Calculated properties

Within TM, ReFe4 (space group I4/mmm) is found to have a volume of 11.8 Å³/atom.
Within MACE-MPA-0 (machine-learned potential), ordered Ga$_{0.75}$Al$_{0.25}$P$_{0.5}$Sb$_{0.5}$ (space group P3m1, no. 156) is found to have a volume of 25.5 Å³/atom.
Cu2CdSiS2Se2 (space group Fmm2) (at 0.5 GPa) was studied in GGA-PBEsol, where its volume equals 20.1 Å³/atom.
Within GGA-PBEsol, Cd2GeSiAs4 (space group I-4) (at 3 GPa) is found to have a volume of 23.3 Å³/atom.
Within BLYP, MoZn$_2$Ga (space group P4/mmm, no. 123) is found to have a volume of 15.3 Å³/atom.
Ni$_2$Ta$_4$S$_7$O$_5$ (space group Amm2, no. 38) was studied in HSE06 hybrid DFT (remark: doubtful), where its volume equals 19.5 Å³/atom.
stannite-type Cu$_2$HgSnS$_4$ was studied in DFT-LDA, where its volume equals 20.3 Å³/atom.
Within HSE06 hybrid DFT, MgCd3S2Te2 (space group Amm2) is found to have a volume of 29.5 Å³/atom.
Au2AgIn2Sn (space group P-4m2) (-2.25% biaxial strain in the (001) plane) was studied in rMS-RPBEl, where its volume equals 22.9 Å³/atom.
Ta$_3$Nb$_3$As$_3$Sb$_2$P (space group C2, no. 5) ((001) biaxial strain, ε = -0.75%) was studied in r2SCANh, where its volume equals 18.1 Å³/atom.
SnPbGe2Si8 (space group P1) was studied in GGA-PBEsol, where its volume equals 22.8 Å³/atom.
Pb3HgS2Te2 (space group P3m1) was studied in HSE06 hybrid DFT, where its volume equals 37.7 Å³/atom.
Within r2SCAN meta-GGA, Ca$_6$TiO$_8$ (space group Fm-3m, no. 225) is found to have a volume of 13.9 Å³/atom.
Zr$_3$Ir$_2$PdAl$_3$ (space group P-62m, no. 189) was studied in SevenNet-l3i5 (machine-learned potential), where its volume equals 17.6 Å³/atom.
Within vdW-DF, GeHfO$_4$ (space group Cmmm, no. 65) is found to have a volume of 11.7 Å³/atom. In experiments on GeHfO4 (I41/a), the volume is 10.34 Å³/atom (diffraction).
B$_3$AlPSb$_3$ (space group R3m, no. 160) was studied in PET-OMAD-S (machine-learned potential), where its volume equals 18.3 Å³/atom.